Calculated properties

Q: What does DFT (PBEsol) give for TiNbWN3 (#156)?
A: The formation energy is -1.1 eV per atom.

Q: What does DFT (PBEsol) give for IrCo2 (P-3m1) (-0.8% biaxial strain in the (0001) plane)?
A: The out-of-plane strain ε_⊥ for the (0001) orientation is 0.558 %.

Task: estimate the DFT (PBEsol) result for InGa3O6 (Cm).
Answer: conduction-band effective mass 0.21 mₑ

Task: estimate the r2SCAN meta-GGA result for IrRh2Co3 (Cm) (+6.75% shear strain between [010] and [001]).
Answer: net spin moment 1.3 μB/atom

Task: estimate the DFT (PBE) result for Sn3As4 (#215).
Answer: conduction-band effective mass 0.09 mₑ

Q: What does DFT (PBE) give for Sr3ZrTi2O9 (#123) (-3% biaxial strain in the (001) plane)?
A: The strain energy per atom is 28.93 meV atom⁻¹ and the average of the two in-plane principal stresses (tension taken as positive) is -12.30 GPa.

Q: What does rev-vdW-DF2 give for NaCl-type lanthanum monoselenide (at 6 GPa)?
A: The mean atomic volume is 26 Å^3/atom.
In the lab, LaSe (Fm-3m) at ambient pressure shows a volume of 27.82 Å³/atom (diffraction).

Q: What does DFT (PBE) give for ZnSnBr6 (#148)?
A: The directional harmonic mean hole mass ⟨1/m_h*⟩⁻¹ is 0.489 mₑ.